Compound	Symmetry	Case	Method	Remark	Result	lab value
LaNi2As2	P4/nmm, no. 129	(112)-oriented surface	the study of adsorption in HSE06 (starting from r2SCAN's structures)	-	COOH adsorption energy (HSE06) -1.56 eV; HSE06 adsorption energy difference (COOH minus HCOO) 0.705 eV; HCOO adsorption energy (HSE06) -2.27 eV	-
LiH9C5O2	P2_1/c, no. 14	-	r2SCAN+rVV10	-	STH level depth 2.15 eV; self-trapping energy E_ST of a hole 0.91 eV	-
Mo5GeB2	I4/mcm, no. 140	-	DFT-LDA	-	modulus of rigidity (G) 137 GPa; elastic modulus (E) 355 GPa	-
Zn3SeS2	Cc	interstitial Cd	the study of a defect in DD-RSH-CAM (with r2SCAN's lattice and size correction)	-	depth of the defect donor level below the conduction band edge (DD-RSH-CAM functional) 0.73 eV; deepest defect level from the nearest band edge (DD-RSH-CAM) 0.83 eV	-
Ti3Tc	Immm, no. 71	(010)-oriented surface	r²SCAN	-	surface energy σ 2.3 J/m^2	-
RhPt	R-3m, no. 166	-	r²SCAN	-	hydrogen adsorption energy calculated with the r²SCAN functional -0.582 eV; E_ads(H) − E_ads(CO) (r²SCAN) 1.47 eV	-
LiBiTe2	R-3m, no. 166	temperature: 300, doping: 20	r²SCAN	-	calculated band gap with SOC (negative for band overlap) 0.39 eV	-
BiTeCl	P6_3mc, no. 186	(0001)-oriented surface	r2SCAN+rVV10	-	surface energy σ 0.2 J/m^2	-
Si2BP	I-42d, no. 122	-	an optimally tuned hybrid	-	calculated band-gap energy 1.0 eV	-
wurtz-kesterite Li2ZnSnSe4	-	-	DD-r2SCANH with spin-orbit coupling	-	calculated band-gap energy 3.0 eV	band gap 2.0 eV (powder, diffuse reflectance)
Gd2CoGe2	C2/m, no. 12	-	r²SCAN	-	volumetric mass density 8.44 g/cm^3; ΔE vs. competing phases 2 meV per atom; cohesive energy per atom 4.84 eV atom⁻¹; total DOS at the Fermi energy 0.42 per eV per atom	-
PrInTe2	R-3m	-	HSE06 with spin-orbit coupling where it matters, at 300 K	without spin-orbit coupling	m*_DOS,h (HSE06) 0.15 mₑ	-
Ba2GaN	Pnma	-	r²SCAN	-	modulus of rigidity (G) 19 GPa; elastic modulus (E) 48 GPa	-
SrCu2Ga3	Cmcm, no. 63	-	r²SCAN	-	modulus of rigidity (G) 50 GPa; elastic modulus (E) 123 GPa	-
stannite Cu2ZnGeS4	-	neutral Cu vacancy	r²SCAN	-	total magnetic moment difference (cell with one vacancy minus perfect cell) 0.00 μ_B	-
Cd2Ge2Sb3P	C2, no. 5	-	r2SCAN+rVV10	-	lowest energy change on exchanging the positions of two dissimilar atoms 0.69 eV	-
MnAl2Si	P21/c	-	r2SCAN+rVV10	-	formation energy from the elements -0.2 eV atom⁻¹	-
I3Br	P-1, no. 2	(110)-oriented surface	r2SCAN+rVV10	-	surface energy σ 0.2 J/m^2	-
Zr36H	P3m1, no. 156	non-spin-polarized	r²SCAN	-	formation energy from the elements 0.0 eV atom⁻¹	-
ZnGa(HPO4)(PO4)·2H2O	P2_1, no. 4	non-spin-polarized	r2SCAN+rVV10	-	formation energy from the elements -1.8 eV atom⁻¹	-
Hf6Pb2Si	P-62m, no. 189	-	r²SCAN	-	B_0 121 GPa	-
Fe5CoGa2	Pbam, no. 55	neutral Fe vacancy, iron-rich environment	r²SCAN	-	formation energy 1.6 eV	-
RuCuBe2	P4/mmm, no. 123	(112)-oriented surface	r²SCAN	-	workfunction 4.6 eV	-
Cs2Na2Bi	R-3m	-	r2SCAN+rVV10	the magnetic order is undecided	magnetic moment 0.0 μB per atom	-
Cu8Hg3AuGe4Te8S8	Cm, no. 8	-	r²SCAN	-	average volume per atom 24 Å³/atom	-
HgZn2O3	Fdd2	interstitial Li	r²SCAN	-	E_bind (single Li interstitial) 2.21 eV; insertion voltage for a single Li atom 2.21 V; excess volume of the cell with one added Li atom over the pristine cell 6.4 Å^3; change in total magnetization of the cell upon insertion of one Li atom 0.00 μ_B	-
SrAu2Bi4	P42/mnm	-	r2SCAN+rVV10	-	B_0 59 GPa	-
AgIn3As2Te2	P-4m2, no. 115	Al at an interstitial site	r2SCAN+rVV10, against HSE06's band edges	-	energy separation between the deepest defect level and the nearest band edge 0.17 eV	-
Hf5Hg3	P4/mmm, no. 123	(102)-oriented surface	r²SCAN	-	surface energy σ 1.7 J/m^2	-
TlCu16B15Se32	I-4, no. 82	-	r2SCANh	-	calculated band-gap energy 2.0 eV	-
LiMgPtSb	F-43m, no. 216	(111)-oriented surface	r2SCAN+rVV10	-	surface energy σ 0.8 J/m^2	-
Bi2O2(SO4)	C2/c, no. 15	(110)-oriented surface	r2SCAN+rVV10	about 1.3 eV more on a face of like energy	electron affinity χ from a semilocal functional 2.30 eV; semi-local DFT ionization potential (IP) 5.62 eV	-